First-principles data

BiSbTe3 (space group C2/m), sheet, 2 layers by PBE+D3(BJ) -> calculated E_g (direct) 0.503 eV
antifluorite Li2Te, (110) surface, 11.5 Å thin film by PBE -> calculated E_g (direct) 2.750 eV
Pb1 Se1 (space group #63), 2D sheet, thickness of 4 layers by HSE06@PBE -> calculated E_g (direct) 1.359 eV [experiment: bulk Pb1 Se1 (rocksalt, Fm-3m): smallest direct gap 0.29 eV (300 K, direct)]
In4TeSeS2 (space group Pm), sheet, 2 layers by HSE06@PBE -> calculated E_g (direct) 1.807 eV
rutile TiO2 (space group P42/mnm), (100) surface, 9.2 Å film by HSEsol -> calculated E_g (direct) 3.966 eV [experiment: bulk TiO2 (rutile, P42/mnm): smallest direct gap 3.2 eV]
InGaMgO4 (space group R3m), (11-20) surface, 8.4 Å film by PBE0 -> calculated E_g (direct) 4.096 eV
ordered Mg0.5Zn0.5Te (space group #156), (11-20) surface, 8.9 Å thin film by PBE0@PBE -> calculated E_g (direct) 3.630 eV
monoclinic InGaO3 (space group #12), (001) surface, 17.7 Å thin film by PBE -> calculated E_g (direct) 0.634 eV [experiment: bulk InGaO3 (β-Ga2O3 type, C2/m): band gap 3.3 eV (approximate)]
ordered Mg0.5Zn0.5Cl2 (space group #12), 2D sheet, 1L nanosheet by HSE06@PBE -> calculated E_g (direct) 6.143 eV
C2 O4 Pb1 (space group #2) by PBE -> calculated E_g (direct) 2.731 eV
ordered Sn0.5Ge0.5O2, thin film exposing the (100) face, thickness ≈ 10 Å, indexed as {110} in the underlying tetragonal cell by PBEsol -> calculated E_g (direct) 0.648 eV
gamma-GaSe, 2D sheet, 1L nanosheet by vdW-DF-cx -> calculated E_g (direct) 2.308 eV [experiment: GaSe (R3m): band gap 3.5 eV (film, doped, 1 layer, 77 K, Scanning tunnelling spectroscopy)]